With PET-MAD-S 1.6 (machine-learned potential), we obtain for Sn₃SSe₂ in Immm, orthorhombic (remark: without LO-TO splitting) a maximum zone-center phonon frequency (no LO-TO splitting) of 162 cm⁻¹.
With DFT-r2SCAN, we obtain for cubic SrTiO3 in Pm-3m (remark: without LO-TO splitting) a maximum zone-center phonon frequency (no LO-TO splitting) of 545 cm⁻¹. In experiments on SrTiO3 (Pm-3m), the highest zone-centre phonon is 546 cm⁻¹ (cubic perovskite, earlier experimental reports).
With PET-OMat-S (machine-learned potential), we obtain for ZrRuSi₂ in P4/mmm, tetragonal (remark: without LO-TO splitting) a maximum zone-center phonon frequency (no LO-TO splitting) of 365 cm⁻¹.
Calculations on Na2WO4 in Cmcm with PET-OMat-S (machine-learned potential) (remark: without LO-TO splitting) yield a maximum zone-center phonon frequency (no LO-TO splitting) of 884 cm⁻¹. Experiment gives Na2WO4 (cubic spinel, Fd-3m) a highest zone-centre phonon of 925 cm⁻¹ (powder, 300 K, Raman spectroscopy).
Calculations on Sc₂InAlO₆ in Cm, monoclinic with MACE-MPA-0 (machine-learned potential) (remark: without LO-TO splitting) yield a maximum zone-center phonon frequency (no LO-TO splitting) of 679 cm⁻¹.
Calculations on InGa₃Se₃S in P3m1, trigonal ((0001) biaxial strain, ε = -1%) with PET-OMat-S+D3(BJ) (machine-learned potential) (remark: without LO-TO splitting) yield a maximum zone-center phonon frequency (no LO-TO splitting) of 316 cm⁻¹.
Calculations on Mo₄SSe₄Te₃ in P3m1, trigonal with PBE+D3(BJ) (remark: without LO-TO splitting) yield a maximum zone-center phonon frequency (no LO-TO splitting) of 406 cm⁻¹.
With DFT-r2SCAN, we obtain for OsSb₂ in Pnnm, orthorhombic (uniaxial ε_[100] = +2%, ε_⊥ = 0) (remark: without LO-TO splitting) a maximum zone-center phonon frequency (no LO-TO splitting) of 226 cm⁻¹.
With DFT-PBE, we obtain for PbHgS₂ in I4/mcm, tetragonal (remark: without LO-TO splitting) a maximum zone-center phonon frequency (no LO-TO splitting) of 254 cm⁻¹.
With DFT-PBEsol, we obtain for InN (remark: without LO-TO splitting) a maximum zone-center phonon frequency (no LO-TO splitting) of 562 cm⁻¹. Measurements on InN (F-43m) find a highest zone-centre phonon of 457 cm⁻¹ (film, Raman scattering).
Calculations on YAlO₃ in R32, rhombohedral with DFT-PBEsol (remark: without LO-TO splitting) yield a maximum zone-center phonon frequency (no LO-TO splitting) of 696 cm⁻¹.
Calculations on RuCo₃Si₈ in Cmmm, orthorhombic with DFT-PBEsol (remark: without LO-TO splitting) yield a maximum zone-center phonon frequency (no LO-TO splitting) of 383 cm⁻¹.
Calculations on CsLaCl4 in R-3m (at 1.5 GPa) with DFT-PBEsol (remark: without LO-TO splitting) yield a maximum zone-center phonon frequency (no LO-TO splitting) of 253 cm⁻¹.
With DFT-PBE, we obtain for TaAlN in P4/nmm, tetragonal (remark: without LO-TO splitting) a maximum zone-center phonon frequency (no LO-TO splitting) of 613 cm⁻¹.
Calculations on LuIn3 in Pm-3m with PET-OMAD-S (machine-learned potential) (remark: without LO-TO splitting) yield a maximum zone-center phonon frequency (no LO-TO splitting) of 136 cm⁻¹.
Calculations on ordered CdSe₀.₅Te₀.₅ in P4̄m2, tetragonal with DFT-PBEsol (remark: without LO-TO splitting) yield a maximum zone-center phonon frequency (no LO-TO splitting) of 169 cm⁻¹.
With DFT-PBEsol, we obtain for CdZnGa₄O₈ in F4̄3m, cubic (at the lattice parameters of CdZnAl₄O₈) (remark: without LO-TO splitting) a maximum zone-center phonon frequency (no LO-TO splitting) of 832 cm⁻¹.
With CHGNet 0.3.0+D3(BJ) (machine-learned potential), we obtain for a two-dimensional crystal of MoTe₂ (uniaxial ΔL/L_0 = +1.6% along the in-plane direction orthogonal to a shortest lattice vector) (remark: without LO-TO splitting) a maximum zone-center phonon frequency (no LO-TO splitting) of 251 cm⁻¹.
With DFT-PBE, we obtain for Ba₂SrTi₃O₉ in Pmm2, orthorhombic (uniaxial [010] strain of -1%) (remark: without LO-TO splitting) a maximum zone-center phonon frequency (no LO-TO splitting) of 732 cm⁻¹.
With MACE-MPA-0 (machine-learned potential), we obtain for Ba₃SrTi₂O₈ in Amm2, orthorhombic (remark: without LO-TO splitting) a maximum zone-center phonon frequency (no LO-TO splitting) of 704 cm⁻¹.
With MACE-MPA-0 (machine-learned potential), we obtain for La2FeVO6 in P4/mmm (remark: without LO-TO splitting) a maximum zone-center phonon frequency (no LO-TO splitting) of 590 cm⁻¹.
Calculations on Zn₂ScAl₃O₈ in R3̄m, rhombohedral with SevenNet-0 (machine-learned potential) (remark: without LO-TO splitting) yield a maximum zone-center phonon frequency (no LO-TO splitting) of 691 cm⁻¹.
Calculations on ordered MgS₀.₇₅Te₀.₂₅ in P3m1, trigonal with PET-MAD-S 1.6 (machine-learned potential) (remark: without LO-TO splitting) yield a maximum zone-center phonon frequency (no LO-TO splitting) of 390 cm⁻¹.
Calculations on Sc₂InGaO₆ in R3, rhombohedral with DFT-PBE (remark: without LO-TO splitting) yield a maximum zone-center phonon frequency (no LO-TO splitting) of 613 cm⁻¹.